formula  space group  method  result  expt.
Sr2ScGaO5  Ima2  Boltzmann equation in r²SCAN  fractional contribution of intermode tunnelling to κph at room temperature from the phonon Boltzmann equation in r2SCAN 18.84 %; maximum-to-minimum directional phonon thermal conductivity ratio at room temperature from the r²SCAN functional 1.05; κ_lat along the lowest-conductivity axis (T = 300 K, r²SCAN) 3.04 W/mK; mode-averaged phonon linewidth normalized by frequency at room temperature with the r2SCAN meta-GGA 3.3 %; orientation-averaged phonon thermal conductivity at room temperature from r²SCAN Boltzmann transport calculations 3.13 W/mK  -
CaSO4  P6222  Boltzmann equation in r²SCAN  fractional contribution of intermode tunnelling to κph at room temperature from the phonon Boltzmann equation in r2SCAN 16.33 %; κL anisotropy (max/min) at room temperature from the r²SCAN phonon BTE 1.51; minimum over directions of the lattice thermal conductivity κl at room temperature from r2SCAN Boltzmann transport 2.34 W/mK; r2SCAN BTE mode-averaged phonon linewidth normalized by frequency at room temperature 3.01 %; avg. lattice thermal conductivity (LTC) at room temperature with the r2SCAN meta-GGA 2.74 W/mK  CaSO4 (anhydrite, Cmcm): thermal conductivity = 4.8 W/(m K) (approximate value for the rock-forming mineral)
Tb2ZrSe5  Pnma  Boltzmann equation in r²SCAN  fractional contribution of intermode tunnelling to κph at room temperature from the phonon Boltzmann equation in r2SCAN 13.33 %; κL anisotropy (max/min) at room temperature from the r²SCAN phonon BTE 1.30; minimum over directions of the lattice thermal conductivity κl at room temperature from r2SCAN Boltzmann transport 1.49 W/mK; r2SCAN BTE mode-averaged phonon linewidth normalized by frequency at room temperature 1.56 %; avg. lattice thermal conductivity (LTC) at room temperature with the r2SCAN meta-GGA 1.78 W/mK  -
β-GeS2  P21/c  Boltzmann equation in r²SCAN+rVV10  fractional contribution of intermode tunnelling to κph at room temperature from the phonon Boltzmann equation in r2SCAN 15.42 %; κL anisotropy (max/min) at room temperature from the r²SCAN phonon BTE 3.22; smallest principal value of the lattice thermal conductivity tensor at room temperature from r²SCAN with van der Waals interactions 0.523 W/mK; r2SCAN+vdW average phonon linewidth-to-frequency ratio at room temperature 1.4 %; orientation-averaged phonon thermal conductivity at room temperature from r²SCAN Boltzmann transport calculations 1.28 W/mK  -
ordered MgTe0.5S0.5  R3m  Boltzmann equation in r²SCAN+rVV10  fractional contribution of intermode tunnelling to κph at room temperature from the phonon Boltzmann equation in r2SCAN 0.59 %; κL anisotropy (max/min) at room temperature from the r²SCAN phonon BTE 1.51; minimum over directions of the lattice thermal conductivity κl at room temperature from r2SCAN Boltzmann transport 8.47 W/mK; r2SCAN BTE mode-averaged phonon linewidth normalized by frequency at room temperature 0.92 %; orientation-averaged phonon thermal conductivity at room temperature from r²SCAN Boltzmann transport calculations 11.36 W/mK; average lattice thermal conductivity at room temperature for a grain size of 20 nm (r2SCAN+rVV10) 3.52 W/mK  -
CaAl2SnAs4  I-42m  Boltzmann equation in r²SCAN+rVV10  fractional contribution of intermode tunnelling to κph at room temperature from the phonon Boltzmann equation in r2SCAN 2.84 %; κL anisotropy (max/min) at room temperature from the r²SCAN phonon BTE 1.49; minimum over directions of the lattice thermal conductivity κl at room temperature from r2SCAN Boltzmann transport 2.69 W/mK; r2SCAN BTE mode-averaged phonon linewidth normalized by frequency at room temperature 1.52 %; average lattice thermal conductivity at room temperature (r2SCAN+rVV10) 3.58 W/mK  -
Ca2P2Se6  P21/c  Boltzmann equation in r²SCAN  fractional contribution of intermode tunnelling to κph at room temperature from the phonon Boltzmann equation in r2SCAN 18.44 %; κL anisotropy (max/min) at room temperature from the r²SCAN phonon BTE 1.27; minimum over directions of the lattice thermal conductivity κl at room temperature from r2SCAN Boltzmann transport 0.78 W/mK; r2SCAN BTE mode-averaged phonon linewidth normalized by frequency at room temperature 3.08 %; orientation-averaged phonon thermal conductivity at room temperature from r²SCAN Boltzmann transport calculations 0.92 W/mK; r²SCAN κl,avg at room temperature and grain size d = 20 nm 0.555 W/mK  -
ordered Mg0.5Hg0.5Te  R3m  Boltzmann equation in r²SCAN+rVV10  fractional contribution of intermode tunnelling to κph at room temperature from the phonon Boltzmann equation in r2SCAN 5.48 %; κL anisotropy (max/min) at room temperature from the r²SCAN phonon BTE 1.57; minimum over directions of the lattice thermal conductivity κl at room temperature from r2SCAN Boltzmann transport 1.13 W/mK; r2SCAN BTE mode-averaged phonon linewidth normalized by frequency at room temperature 5.80 %; average lattice thermal conductivity at room temperature (r2SCAN+rVV10) 1.56 W/mK  -
Al2GeTe  I-42d  Boltzmann equation in r²SCAN+rVV10  fractional contribution of intermode tunnelling to κph at room temperature from the phonon Boltzmann equation in r2SCAN 0.66 %; κL anisotropy (max/min) at room temperature from the r²SCAN phonon BTE 1.09; minimum over directions of the lattice thermal conductivity κl at room temperature from r2SCAN Boltzmann transport 21.54 W/mK; r2SCAN BTE mode-averaged phonon linewidth normalized by frequency at room temperature 0.72 %; orientation-averaged phonon thermal conductivity at room temperature from r²SCAN Boltzmann transport calculations 22.77 W/mK  -
Mn2SnS4  Pnma  Boltzmann equation in r²SCAN  fractional contribution of intermode tunnelling to κph at room temperature from the phonon Boltzmann equation in r2SCAN 21.76 %; r2SCAN BTE mode-averaged phonon linewidth normalized by frequency at room temperature 4.76 %  -
TiGeO4  Cmmm  Boltzmann equation in r²SCAN  fractional contribution of intermode tunnelling to κph at room temperature from the phonon Boltzmann equation in r2SCAN 2.54 %; κL anisotropy (max/min) at room temperature from the r²SCAN phonon BTE 2.14; minimum over directions of the lattice thermal conductivity κl at room temperature from r2SCAN Boltzmann transport 12.90 W/mK; r2SCAN BTE mode-averaged phonon linewidth normalized by frequency at room temperature 2.36 %; orientation-averaged phonon thermal conductivity at room temperature from r²SCAN Boltzmann transport calculations 19.02 W/mK; r²SCAN κl,avg at room temperature and grain size d = 20 nm 8.59 W/mK  -
Pb3SnO8  Immm  Boltzmann equation in r²SCAN  fractional contribution of intermode tunnelling to κph at room temperature from the phonon Boltzmann equation in r2SCAN 2.49 %; r2SCAN BTE mode-averaged phonon linewidth normalized by frequency at room temperature 1.52 %  -
ordered Hg0.25Zn0.75Se  Pmn21  Boltzmann equation in r²SCAN+rVV10  fractional contribution of intermode tunnelling to κph at room temperature from the phonon Boltzmann equation in r2SCAN 5.61 %; κL anisotropy (max/min) at room temperature from the r²SCAN phonon BTE 1.25; minimum over directions of the lattice thermal conductivity κl at room temperature from r2SCAN Boltzmann transport 2.27 W/mK; r2SCAN BTE mode-averaged phonon linewidth normalized by frequency at room temperature 2.43 %; orientation-averaged phonon thermal conductivity at room temperature from r²SCAN Boltzmann transport calculations 2.64 W/mK  -
Al2GeS  I-42d  Boltzmann equation in r²SCAN  fractional contribution of intermode tunnelling to κph at room temperature from the phonon Boltzmann equation in r2SCAN 1.40 %; maximum-to-minimum directional phonon thermal conductivity ratio at room temperature from the r²SCAN functional 1.07; κ_lat along the lowest-conductivity axis (T = 300 K, r²SCAN) 16.33 W/mK; mode-averaged phonon linewidth normalized by frequency at room temperature with the r2SCAN meta-GGA 0.7 %; orientation-averaged phonon thermal conductivity at room temperature from r²SCAN Boltzmann transport calculations 16.71 W/mK  -
Cs3Cu3P2  R-3m  Boltzmann equation in r²SCAN  fractional contribution of intermode tunnelling to κph at room temperature from the phonon Boltzmann equation in r2SCAN 30.53 %; maximum-to-minimum directional phonon thermal conductivity ratio at room temperature from the r²SCAN functional 1.21; κ_lat along the lowest-conductivity axis (T = 300 K, r²SCAN) 0.57 W/mK; mode-averaged phonon linewidth normalized by frequency at room temperature with the r2SCAN meta-GGA 7.8 %; orientation-averaged phonon thermal conductivity at room temperature from r²SCAN Boltzmann transport calculations 0.65 W/mK  -
chalcopyrite MgGeAs2  -  Boltzmann equation in r²SCAN  fractional contribution of intermode tunnelling to κph at room temperature from the phonon Boltzmann equation in r2SCAN 0.97 %; κL anisotropy (max/min) at room temperature from the r²SCAN phonon BTE 1.12; minimum over directions of the lattice thermal conductivity κl at room temperature from r2SCAN Boltzmann transport 15.28 W/mK; mode-averaged phonon linewidth normalized by frequency at room temperature with the r2SCAN meta-GGA 0.6 %; orientation-averaged phonon thermal conductivity at room temperature from r²SCAN Boltzmann transport calculations 15.91 W/mK  -
ordered MgGe0.5Si0.5N2  Pmn21  Boltzmann equation in r²SCAN  fractional contribution of intermode tunnelling to κph at room temperature from the phonon Boltzmann equation in r2SCAN 0.37 %; κL anisotropy (max/min) at room temperature from the r²SCAN phonon BTE 1.67; minimum over directions of the lattice thermal conductivity κl at room temperature from r2SCAN Boltzmann transport 44.98 W/mK; r2SCAN BTE mode-averaged phonon linewidth normalized by frequency at room temperature 0.41 %; avg. lattice thermal conductivity (LTC) at room temperature with the r2SCAN meta-GGA 63.5 W/mK  -
In2BiAs  I-42d  Boltzmann equation in r²SCAN+rVV10  fractional contribution of intermode tunnelling to κph at room temperature from the phonon Boltzmann equation in r2SCAN 1.68 %; r2SCAN BTE mode-averaged phonon linewidth normalized by frequency at room temperature 1.56 %  -
CuMgInTe3  Cm  Boltzmann equation in r²SCAN  fractional contribution of intermode tunnelling to κph at room temperature from the phonon Boltzmann equation in r2SCAN 0.65 %; κL anisotropy (max/min) at room temperature from the r²SCAN phonon BTE 1.31; minimum over directions of the lattice thermal conductivity κl at room temperature from r2SCAN Boltzmann transport 5.59 W/mK; r2SCAN BTE mode-averaged phonon linewidth normalized by frequency at room temperature 1.50 %; orientation-averaged phonon thermal conductivity at room temperature from r²SCAN Boltzmann transport calculations 6.28 W/mK; r²SCAN κl,avg at room temperature and grain size d = 20 nm 1.57 W/mK  -
BiTeCl  P63mc  Boltzmann equation in r²SCAN+rVV10  fractional contribution of intermode tunnelling to κph at room temperature from the phonon Boltzmann equation in r2SCAN 2.46 %; κL anisotropy (max/min) at room temperature from the r²SCAN phonon BTE 4.20; minimum over directions of the lattice thermal conductivity κl at room temperature from r2SCAN Boltzmann transport 0.79 W/mK; r2SCAN BTE mode-averaged phonon linewidth normalized by frequency at room temperature 2.56 %; orientation-averaged phonon thermal conductivity at room temperature from r²SCAN Boltzmann transport calculations 2.48 W/mK; average lattice thermal conductivity at room temperature for a grain size of 20 nm (r2SCAN+rVV10) 1.09 W/mK  -
Zn3Al2S6  R3  Boltzmann equation in r²SCAN  fractional contribution of intermode tunnelling to κph at room temperature from the phonon Boltzmann equation in r2SCAN 1.11 %; κL anisotropy (max/min) at room temperature from the r²SCAN phonon BTE 1.07; κ_lat along the lowest-conductivity axis (T = 300 K, r²SCAN) 10.7 W/mK; r2SCAN BTE mode-averaged phonon linewidth normalized by frequency at room temperature 1.21 %; orientation-averaged phonon thermal conductivity at room temperature from r²SCAN Boltzmann transport calculations 11.23 W/mK  -
CsCuO2  Cmcm  Boltzmann equation in r²SCAN  fractional contribution of intermode tunnelling to κph at room temperature from the phonon Boltzmann equation in r2SCAN 5.67 %; κL anisotropy (max/min) at room temperature from the r²SCAN phonon BTE 11.16; κ_lat along the lowest-conductivity axis (T = 300 K, r²SCAN) 1.04 W/mK; r2SCAN BTE mode-averaged phonon linewidth normalized by frequency at room temperature 4.15 %; orientation-averaged phonon thermal conductivity at room temperature from r²SCAN Boltzmann transport calculations 4.62 W/mK  -
w-AlN  -  Boltzmann equation in r²SCAN  fractional contribution of intermode tunnelling to κph at room temperature from the phonon Boltzmann equation in r2SCAN 0.00 %; κL anisotropy (max/min) at room temperature from the r²SCAN phonon BTE 1.11; minimum over directions of the lattice thermal conductivity κl at room temperature from r2SCAN Boltzmann transport 308.54 W/mK; r2SCAN BTE mode-averaged phonon linewidth normalized by frequency at room temperature 0.20 %; avg. lattice thermal conductivity (LTC) at room temperature with the r2SCAN meta-GGA 330.6 W/mK  thermal conductivity = 170 W/(m K) (packaging ceramic)
Na4Ge2Te5  P-1  Boltzmann equation in r²SCAN  fractional contribution of intermode tunnelling to κph at room temperature from the phonon Boltzmann equation in r2SCAN 21.00 %; κL anisotropy (max/min) at room temperature from the r²SCAN phonon BTE 1.33; minimum over directions of the lattice thermal conductivity κl at room temperature from r2SCAN Boltzmann transport 0.45 W/mK; r2SCAN BTE mode-averaged phonon linewidth normalized by frequency at room temperature 5.89 %; avg. lattice thermal conductivity (LTC) at room temperature with the r2SCAN meta-GGA 0.541 W/mK  -
ZnSiAsP  I212121  Boltzmann equation in r²SCAN  fractional contribution of intermode tunnelling to κph at room temperature from the phonon Boltzmann equation in r2SCAN 0.41 %; κL anisotropy (max/min) at room temperature from the r²SCAN phonon BTE 1.08; minimum over directions of the lattice thermal conductivity κl at room temperature from r2SCAN Boltzmann transport 19.06 W/mK; mode-averaged phonon linewidth normalized by frequency at room temperature with the r2SCAN meta-GGA 0.7 %; avg. lattice thermal conductivity (LTC) at room temperature with the r2SCAN meta-GGA 19.93 W/mK  -
chalcopyrite ZnSiAs2  I-42d  Boltzmann equation in r²SCAN  fractional contribution of intermode tunnelling to κph at room temperature from the phonon Boltzmann equation in r2SCAN 0.71 %; κL anisotropy (max/min) at room temperature from the r²SCAN phonon BTE 1.08; minimum over directions of the lattice thermal conductivity κl at room temperature from r2SCAN Boltzmann transport 20.80 W/mK; mode-averaged phonon linewidth normalized by frequency at room temperature with the r2SCAN meta-GGA 0.5 %; orientation-averaged phonon thermal conductivity at room temperature from r²SCAN Boltzmann transport calculations 21.98 W/mK  thermal conductivity = 14 W/(m K) (300 K)
CdInSbTe  R3m  Boltzmann equation in r²SCAN+rVV10  fractional contribution of intermode tunnelling to κph at room temperature from the phonon Boltzmann equation in r2SCAN 1.00 %; κL anisotropy (max/min) at room temperature from the r²SCAN phonon BTE 1.07; minimum over directions of the lattice thermal conductivity κl at room temperature from r2SCAN Boltzmann transport 5.07 W/mK; r2SCAN BTE mode-averaged phonon linewidth normalized by frequency at room temperature 1.90 %; orientation-averaged phonon thermal conductivity at room temperature from r²SCAN Boltzmann transport calculations 5.30 W/mK  -
Li2ZnSiTe4  I-42m  Boltzmann equation in r²SCAN  fractional contribution of intermode tunnelling to κph at room temperature from the phonon Boltzmann equation in r2SCAN 1.21 %; κL anisotropy (max/min) at room temperature from the r²SCAN phonon BTE 2.13; minimum over directions of the lattice thermal conductivity κl at room temperature from r2SCAN Boltzmann transport 3.26 W/mK; r2SCAN BTE mode-averaged phonon linewidth normalized by frequency at room temperature 1.06 %; avg. lattice thermal conductivity (LTC) at room temperature with the r2SCAN meta-GGA 5.7 W/mK  -
AgInTeSe  I212121  Boltzmann equation in r²SCAN+rVV10  fractional contribution of intermode tunnelling to κph at room temperature from the phonon Boltzmann equation in r2SCAN 15.25 %; ratio of the largest to the smallest principal lattice thermal conductivity at room temperature in r2SCAN with van der Waals interactions 1.21; smallest principal value of the lattice thermal conductivity tensor at room temperature from r²SCAN with van der Waals interactions 0.63 W/mK; r2SCAN+vdW average phonon linewidth-to-frequency ratio at room temperature 6.6 %; orientation-averaged phonon thermal conductivity at room temperature from r²SCAN Boltzmann transport calculations 0.69 W/mK  -
Er4O4S3  Amm2  Boltzmann equation in r²SCAN  fractional contribution of intermode tunnelling to κph at room temperature from the phonon Boltzmann equation in r2SCAN 3.42 %; κL anisotropy (max/min) at room temperature from the r²SCAN phonon BTE 2.75; minimum over directions of the lattice thermal conductivity κl at room temperature from r2SCAN Boltzmann transport 3.56 W/mK; mode-averaged phonon linewidth normalized by frequency at room temperature with the r2SCAN meta-GGA 1.4 %; avg. lattice thermal conductivity (LTC) at room temperature with the r2SCAN meta-GGA 7.03 W/mK  -
ordered ZnSnAs0.5P1.5  C2  Boltzmann equation in r²SCAN  fractional contribution of intermode tunnelling to κph at room temperature from the phonon Boltzmann equation in r2SCAN 0.27 %; κL anisotropy (max/min) at room temperature from the r²SCAN phonon BTE 1.11; minimum over directions of the lattice thermal conductivity κl at room temperature from r2SCAN Boltzmann transport 24.44 W/mK; r2SCAN BTE mode-averaged phonon linewidth normalized by frequency at room temperature 0.62 %; avg. lattice thermal conductivity (LTC) at room temperature with the r2SCAN meta-GGA 25.6 W/mK  ZnSnAs0.5P1.5 (alloy, I-42d): thermal conductivity = 2.2 W/(m K) (300 K, flash thermal diffusivity)
zinc-blende InAs  -  Boltzmann equation in r²SCAN+rVV10  fractional contribution of intermode tunnelling to κph at room temperature from the phonon Boltzmann equation in r2SCAN 0.84 %; κL anisotropy (max/min) at room temperature from the r²SCAN phonon BTE 1.00; minimum over directions of the lattice thermal conductivity κl at room temperature from r2SCAN Boltzmann transport 26.83 W/mK; r2SCAN BTE mode-averaged phonon linewidth normalized by frequency at room temperature 0.96 %; orientation-averaged phonon thermal conductivity at room temperature from r²SCAN Boltzmann transport calculations 26.83 W/mK; average lattice thermal conductivity at room temperature for a grain size of 20 nm (r2SCAN+rVV10) 3.47 W/mK  thermal conductivity = 30 W/(m K) (300 K)